Experimentally, Co (Fm-3m) has a volume of 11.13 Å³/atom (291 K, diffraction). We ran r2SCAN meta-GGA on Co (space group Fm-3m) and found that its volume is 11 Å³ per atom.
When a sheet of FeInO2Cl2 is calculated with DFT (PBEsol), the mean distance to the nearest neighbour is 2.181 Å, the height between the outermost atoms is 5.443 Å, the lattice constant a is 3.399 Å, the lattice constant b is 3.927 Å and the mean distance from the In site to its 4 nearest neighbours is 2.158 Å.